C$_{6}$H$_{8}$N$_{2}$O$_{2}$ [P2$_{1}$/c], under biaxial strain of +1.2% in the (001) plane by HSE06+D3(BJ) => calculated energy gap 3.3 eV
Pd$_{6}$PtGe$_{4}$ [P3m1] by optB86b-vdW => calculated energy gap 0.0 eV
ScMnGe [I4/mmm] by PBEsol+SOC => density of states N(E) averaged over approximately E$_{F}$ ± 0.2 eV 1.165 states/eV per atom, highest spin magnetic moment among all atomic sites 2.799 μB, largest orbital moment magnitude on any atom 0.019 μB
MgCu2SnS4 [I-42m] by HSE (remark: doubtful: it includes the strain energy of another functional's geometry) => formation energy -0.7 eV/atom
TlTaO$_{4}$ [P2/c] by GGA-PBEsol => static relative permittivity 22
HfTi2Zn2Al2 [Cm], Cm order with 50% unlike pairs by HSE (remark: doubtful: it includes the strain energy of another functional's geometry) => formation energy -0.3 eV/atom
eta-AuSn4 [Ccce], +3.6% uniaxial strain along [100] by GGA-PBEsol => density of states N(E) averaged over approximately E$_{F}$ ± 0.2 eV 0.478 states/eV per atom, σ$_{uniaxial}$ (tensile > 0) 2.180 GPa
BiSF [P4/nmm], in the unit cell of YSF by MS-B86bl => calculated energy gap 1.7 eV
BaBi$_{2}$O$_{6}$ [P-31m] by r²SCAN => a 5.606 Å, lattice parameter c 5.779 Å, density ρ 6.875 g/cm³, nearest-neighbor distance averaged over all atoms 2.183 Å [expt.: a = 5.576, c = 5.789 Å (powder XRD)]
HfNi$_{6}$Zn [P-6m2] by GGA-PBEsol => density of states N(E) averaged over approximately E$_{F}$ ± 0.2 eV 1.127 states/eV per atom, spin polarization around the Fermi energy -14.56 %, highest spin magnetic moment among all atomic sites 0.073 μB
Ba$_{3}$NiRu$_{2}$Ir$_{3}$As$_{6}$ [F222], under biaxial strain of +1.2% in the (100) plane by HISS => density of states N(E) averaged over approximately E$_{F}$ ± 0.4 eV 0.437 states/eV per atom
Rb$_{2}$LiHoF$_{6}$ [Fm-3m] by GGA-PBEsol => calculated energy gap 0.9 eV
MnFe$_{3}$Co$_{2}$Ni$_{2}$ [Amm2], at p = 15 GPa by GGA-PBEsol => net spin moment 1.0 μ_B/atom
Ru$_{6}$Ge$_{2}$Si [P-62m] by PET-OMat-S (machine-learned potential) => formation energy -0.1 eV/atom
Ta$_{2}$GeSeTe [P3m1] by r²SCAN+D3(BJ) => density of states N(E) averaged over approximately E$_{F}$ ± 0.2 eV 0.312 states/eV per atom, Voigt–Reuss–Hill shear modulus 30.18 GPa, Young's modulus (Voigt–Reuss–Hill average) 76.35 GPa, elastic constant C$_{11}$ 140.7 GPa, elastic constant C$_{12}$ 39.68 GPa, elastic constant C$_{13}$ 23.88 GPa
ReFeCoGe [F-43m] by PBEsol+SOC => net spin moment 0.8 μ_B/atom